At the PBEsol level, tetragonal Fe2CoNi (P4mm, tetragonal) (-0.75% uniaxial strain along [100]) shows a volume of 10.7 Å³/atom.
According to r²SCAN, orthorhombic Pb3ZrTi2O9 (Pmm2, orthorhombic) (remark: doubtful) has a hole mass (harmonic mean over directions) of 0.547 m_e.
At the PBE+SOC level, tetragonal AgCuAl2 (P4mm, tetragonal) (remark: doubtful) shows a mean Fermi velocity of 8.801 10⁵ m/s.
According to PET-OMAD-S (machine-learned potential), W2MoSi6 (C222) (+0.75% uniaxial strain along [100]) has a volume of 13.3 Å³/atom.
According to MACE-MPA-0 (machine-learned potential), hexagonal Ba2AgAuAs2 (P-6m2, hexagonal) (remark: without LO-TO splitting) has a highest zone-center phonon of 156 cm-1.
According to PBE, cubic MoSi (P213, cubic) (+1.2% biaxial strain in the (110) plane) has a volume of 14.7 Å³/atom.
According to PBEsol, Y2BiAlO6 (Fm-3m) (remark: doubtful: the gap is so narrow that the bands may be inverted) has a hole mass (harmonic mean over directions) of 1.407 m_e.
According to PBE, orthorhombic Ba2SeI2 (Ibam, orthorhombic) has a lowest optical phonon at the zone centre (negative if imaginary) of -29.72 cm⁻¹.
At the LAK level, tetragonal PbFI (P4/nmm, tetragonal) shows a volume of 28.4 Å³/atom. When it is measured, the volume is 26.33 Å³/atom (293 K, diffraction).
According to PBE+D3(BJ), trigonal ordered W0.5Mo0.5S1.5Se0.5 (P3m1, trigonal) (-1.5% biaxial strain in the (0001) plane) has a strain normal to the (0001) plane of 0.520 %.
According to LDA, InTe (P63/mmc) (-0.8% uniaxial strain along [11-20]) has an energy relative to the unstrained cell of 0.333 meV/atom and a uniaxial stress, positive in tension of -0.407 GPa.
At the HSE03 level, rhombohedral Zn2BVO6 (R3, rhombohedral) shows a theoretical smallest direct gap of 3.913 eV.